DFT results

Q: What does r2SCAN+rVV10 give for K replacing Rb in CsRbAuP (space group P2$_{1}$/m, No. 11) (1 in every 8 substituted)?
A: The calculated width of the largest electronic gap close to EF is 0.908 eV and the calculated occupied-unoccupied gap is 0.908 eV.

Q: What does PBEsol+D3 give for gamma-salt of tartar?
A: The calculated width of the largest electronic gap close to EF is 3.943 eV and the calculated occupied-unoccupied gap is 3.943 eV.

Q: What does HSE06 give for InAlS₃ (space group P6₃/mmc)?
A: The calculated width of the largest electronic gap close to EF is 2.163 eV and the calculated occupied-unoccupied gap is 2.163 eV.

Task: estimate the HSE06 result for a neutral Si-on-Cu antisite defect (SiCu) in Cu₂HgSiS₂Se₂ (space group C2) (32-atom cell).
Answer: calculated width of the largest electronic gap close to EF 1.109 eV and calculated occupied-unoccupied gap 0.000 eV

Q: What does rVV10 give for a Ca-for-Bi substitution (CaBi) (site 2 of 2) in GeBi₄Te₇ (space group P3̄m1) (1 in 12)?
A: The calculated width of the largest electronic gap close to EF is 0.532 eV and the calculated occupied-unoccupied gap is 0.000 eV.
Measurements on undoped GeBi4Te7 (P-3m1) find a band gap of 0.22 eV (0 K, intrinsic conductivity against temperature).

Q: What does B1WC give for CsInBr₃ (space group P1̄)?
A: The calculated width of the largest electronic gap close to EF is 3.741 eV and the calculated occupied-unoccupied gap is 3.741 eV.

Task: estimate the LDA result for Al substituting for Ga in TlGaF6 (space group R-3) (1 in 4).
Answer: calculated width of the largest electronic gap close to EF 2.830 eV and calculated occupied-unoccupied gap 2.830 eV

Task: estimate the ωB97X result for Tl₂ZrBr₆ (space group C2/m).
Answer: calculated width of the largest electronic gap close to EF 8.331 eV and calculated occupied-unoccupied gap 8.331 eV

Q: What does DD-RSH-CAM give for the neutral Te vacancy (VTe) (site 2 of 4) in Mg₃Zn₅Se₄Te₄ (space group Pm) (32-atom cell)?
A: The calculated width of the largest electronic gap close to EF is 2.321 eV and the calculated occupied-unoccupied gap is 2.321 eV.

Q: What does HSE06 give for a neutral Br vacancy in Tl2PtCl5Br (space group I4mm) (36-atom cell)?
A: The calculated width of the largest electronic gap close to EF is 2.179 eV, the calculated occupied-unoccupied gap is 2.179 eV, the total spin magnetic moment of the cell is 1 Bohr magnetons and the largest single-site spin moment (m_max) is 0.496 Bohr magnetons.

Q: What does HSE06 give for Cd₃HgS₂Te₂ (space group Amm2)?
A: The calculated width of the largest electronic gap close to EF is 0.897 eV and the calculated occupied-unoccupied gap is 0.897 eV.

Task: estimate the DD-RSH-CAM result for a Cu-for-Sn substitution (CuSn) in ilmenite-type calcium metastannate (1 in 6) (remark: doubtful).
Answer: calculated width of the largest electronic gap close to EF 3.205 eV
In experiments on undoped CaSnO3 (R-3), the band gap is 4.4 eV (powder, optical absorption).